Calculated properties

compound	symmetry	case	theory	remark	result	experiment
magnesium pyrovanadate (Mg$_{2}$V$_{2}$O$_{7}$)	C2/m	P$_{\mathrm{O}}$ defect (4-fold site), 1 in 21	HSE06	-	calculated maximum gap around the Fermi energy 1.580 eV; calculated energy of the lowest unoccupied state relative to the highest occupied state 1.580 eV; cell spin magnetic moment 1 Bohr magnetons; maximum local spin moment 0.404 Bohr magnetons	-
Ca$_{2}$CrPO$_{7}$	Cm	-	HSE06	-	calculated energy of the lowest unoccupied state relative to the highest occupied state 2.343 eV; maximum local spin moment 0.834 Bohr magnetons	-
Mg$_{2}$ZrFeRh$_{4}$	P4/mmm	Li$_{\mathrm{Mg}}$ defect (site 1 of 2), 1 in 8	PBEsol+DMFT	-	largest long-lived d-shell local moment in the paramagnetic state 2.966 Bohr magnetons; maximum instantaneous local moment of a d shell 3.094 Bohr magnetons	-
silver(II,III) oxide (Ag$_{3}$O$_{4}$)	-	slab model of the (010) surface, about 9 Å thick, with N for the outermost O	PBEsol	-	WF 5.52 eV	-
Mg4ZnSn3	P4/mmm	(110) surface, 9.1 Å film	r²SCAN	-	average nearest-neighbor distance 2.960 Å; z$_{max}$ − z$_{min}$ of the slab's atomic positions 7.336 Å; minimum atomic pair distance r$_{min}$ 2.756 Å	-
GaTaO4	Pnc2	neutral Ga vacancy, 24-atom cell, from the pure elements	r²SCAN	-	formation energy 9.82 eV	-
BiSF	P6$_{3}$mc	(11-20) face, 4.0 Å film	HSE06	-	calculated minimum direct band gap 3.420 eV	-
Co$_{8}$NiAg	P3m1	-	EAM (force field)	-	bulk modulus B$_{0}$ 165 GPa	-
Fr$_{2}$SnI$_{4}$	I4/mmm	(001) face, 9.6 Å film	HISS+SOC	-	electron affinity (EA) 3.28 eV	-
IrPd$_{2}$Te$_{6}$	P-31m	-	HSE06	-	density of states N(E) averaged over approximately E$_{F}$ ± 0.2 eV 0.271 states/eV per atom	-
Sn$_{3}$Ge$_{4}$Si$_{5}$	Cm	neutral Va$_{\mathrm{Si}}$ defect (next to 1 Ge and 3 Sn), 24-atom cell	r²SCAN	-	average nearest-neighbor outward relaxation at the defect site -0.352 Å; maximum change in position of a host atom 0.445 Å	-
Ti3Pd2PtGe2Si	Amm2	-	HSE12s	doubtful: the average over energy may be far from the value at the Fermi level itself, and can even change the other way	density of states N(E) averaged over approximately E$_{F}$ ± 0.4 eV 0.400 states/eV per atom	-
copper zinc germanium selenide (Cu$_{2}$ZnGeSe$_{4}$)	Fmm2	-	r²SCAN	-	a-axis lattice constant 7.889 Å; lattice constant b 7.899 Å; length of lattice vector c 11.19 Å; mass density 5.536 g/cm3; average nearest-neighbor distance 2.406 Å; average nearest-neighbor distance around Zn (CN = 4) 2.478 Å	Cu2ZnGeSe4 (tetragonal): density = 5.5 g/cm³
Sr$_{3}$Ta$_{2}$O$_{8}$	R-3m	-	SevenNet-0 (machine-learned potential)	-	elastic tensor component C$_{11}$ 102.7 GPa; elastic tensor component C$_{12}$ 48.07 GPa; elastic tensor component C$_{13}$ 70.50 GPa; elastic tensor component C$_{33}$ 195.8 GPa; elastic tensor component C$_{44}$ -6.08 GPa	-
Ti$_{2}$VC$_{2}$	C2/m	(001) face, 11.0 Å film	r²SCAN	-	density of states N(E) averaged over approximately E$_{F}$ ± 0.2 eV 0.650 states/eV per atom	-
Pb$_{2}$Sn$_{8}$Se$_{5}$Te$_{5}$	P1	-	HSE06	-	calculated maximum gap around the Fermi energy 0.285 eV; calculated energy of the lowest unoccupied state relative to the highest occupied state 0.285 eV	-
ordered In$_{0.375}$Ga$_{0.625}$Se	P3m1	Pb$_{\mathrm{Ga}}$ defect (site 4 of 5), 1 in 15	HSE06+D3(BJ)	-	calculated energy of the lowest unoccupied state relative to the highest occupied state 0.251 eV; maximum local spin moment 0.132 Bohr magnetons	-
L12 Pt3Sn	Pm-3m	(111) surface, 9.3 Å film	PBEsol	-	WF 5.24 eV	-
W3Mo5	Im-3m	Fe substituting for Mo (next to 8 Mo), 1 in 20	r²SCAN	-	a-axis lattice constant 6.304 Å; average nearest-neighbor distance at the 8-coordinate dopant site 2.731 Å; relative change in volume per atom -0.540 %	-
BaRhIrSn$_{2}$	I-4m2	Sr$_{\mathrm{Ba}}$ defect, 1 in 5	PET-OMat-S (machine-learned potential)	-	substitution energy E$_{sub}$ -0.02 eV	-
PbZnS$_{2}$	P3m1	P$_{\mathrm{S}}$ defect (site 4 of 4), 1 in 16	PBEsol+D3	doubtful	cell spin magnetic moment 0.138 Bohr magnetons; maximum local spin moment 0.018 Bohr magnetons	-
TaRh2Ga	P4/mmm	-	PBEsol	-	elastic Debye temperature θ$_{D}$ 390.8 K	-
gold (Au)	Fm-3m	-	HSE06	-	calculated energy band gap 0.00 eV	band gap = 0 eV (a metal, no gap)
TaSn$_{3}$S$_{8}$	C2/m	-	rVV10	-	density of states N(E) averaged over approximately E$_{F}$ ± 0.4 eV 0.215 states/eV per atom; G$_{H}$ 20.76 GPa; Hill Young's modulus E$_{H}$ 52.31 GPa; ν$_{VRH}$ 0.260	-
Ti$_{4}$BiN$_{2}$S	P-6m2	(11-20) face, 8.0 Å film	HSE06	-	calculated energy band gap 0.00 eV	-
KAgSe	P4/nmm	neutral Va$_{\mathrm{Ag}}$ defect, 24-atom cell, from the pure elements	r²SCAN+D3(BJ)-ATM	-	formation energy 0.77 eV	-
BaYCuSe3	P21/m	-	PET-OMAD-S (machine-learned potential)	-	E$_{form}$ -1.58 eV per atom	-
Sn$_{5}$Ge$_{7}$	P3	-	HSE12	-	density of states N(E) averaged over approximately E$_{F}$ ± 0.4 eV 0.030 states/eV per atom	-
La2Pt3NiIn2	P3m1	-	PBEsol	-	bulk modulus B$_{0}$ 99 GPa	-
ilmenite-type magnesium metagermanate	R-3	Zr$_{\mathrm{Mg}}$ defect, 1 in 8	r²SCANh	doubtful	calculated maximum gap around the Fermi energy 2.637 eV	undoped MgGeO3 (Pbca): optical gap = 5.68 eV (polycrystal, 295 K, diffuse reflectance)
Sc$_{3}$BiTe$_{2}$	Immm	(001) face, 6.2 Å film	HSE12s	-	WF 3.06 eV	-
SrMg$_{5}$Te$_{2}$Se$_{4}$	C2	-	WC	doubtful: it includes the strain energy of another functional's geometry	formation energy referenced to the C2/m phases of SrMg$_{5}$Te$_{6}$ and SrMg$_{5}$Se$_{6}$ 23.69 meV per atom	-